Computed values

Within HSE06@PBE, AlB3N4 [Amm2] is found to have a computed Eg^dir of 4.374 eV.
silver [R-3m] was studied in revPBE, where its density of electronic states g(E) within roughly 0.2 eV on either side of the Fermi level equals 0.271 states/eV per atom.
ZrSi3O8 [C2/m] was studied in DFT (PBE), where its electron band mass equals 1.06 m₀.
Within DFT (PBEsol), hexagonal gallium nitride ((0001)-plane biaxial strain: +3%) is found to have a lowest optical phonon frequency at Γ (imaginary shown as negative) of 139.6 cm^-1, an orientationally averaged electronic relative permittivity εr,∞ of 6.136 and an orientationally averaged refractive index in the long-wavelength limit of 2.477. Measurements on unstrained GaN (P63mc) find an electronic permittivity of 5.35. Measurements on unstrained GaN (wurtzite, P63mc) find a refractive index of 2.29 (at 1240 nm).
B2CoW2 [Immm] (+1% [100] uniaxial strain) was studied in DFT (PBEsol), where its density of electronic states g(E) within roughly 0.2 eV on either side of the Fermi level equals 0.480 states/eV per atom, its strain energy Es equals 1.320 meV atom⁻¹ and its uniaxial stress (tension positive) equals 4.347 GPa.
Co3FeS8 [R-3] was studied in DFT (PBEsol), where its net magnetic moment μ equals 0.22 μB per atom.
BeZnS2 [R3m] (+2% biaxial strain in the (0001) plane) was studied in DFT-LDA, where its electron band mass equals 0.41 m₀.
Within DFT (PBE), rutile germania ((001)-plane biaxial strain: -2%) is found to have a lattice strain Δd/d0 of the (001) planes of 1.319 %.
wurtzite MgO [P63mc] (+3% biaxial strain in the (11-20) plane, other dimensions held) was studied in DFT (PBEsol), where its lowest optical phonon frequency at Γ (imaginary shown as negative) equals 183.2 cm^-1.
Sn2Si4CGe5 [Cm] (at 4 GPa) was studied in r2SCAN meta-GGA, where its unit cell dimension a equals 20.24 Å, its b equals 3.816 Å, its lattice parameter c equals 6.745 Å, its crystallographic density Dx equals 4.900 g/cc, its mean NN distance equals 2.281 Å and its shortest Sn–neighbor distance in the first coordination shell equals 2.220 Å.
Within DFT (PBE), AgC2FeO6 [R-3] (-2% [0001] uniaxial strain) (remark: not the ground state) is found to have a highest spin moment of any atom of 3.803 μ_B, a strain energy Es of 0.689 meV atom⁻¹ and a uniaxial stress (tension positive) of -0.990 GPa.
Within PET-OMat-S (machine-learned potential), FeSi [P213] (on the lattice of OsSi) (remark: without LO-TO splitting) is found to have a highest Γ-point phonon frequency of 334 cm^-1. As measured, unstrained FeSi (cubic B20, P213) has a highest zone-centre phonon of 454 cm⁻¹ (single crystal, 4 K, far-infrared reflectivity).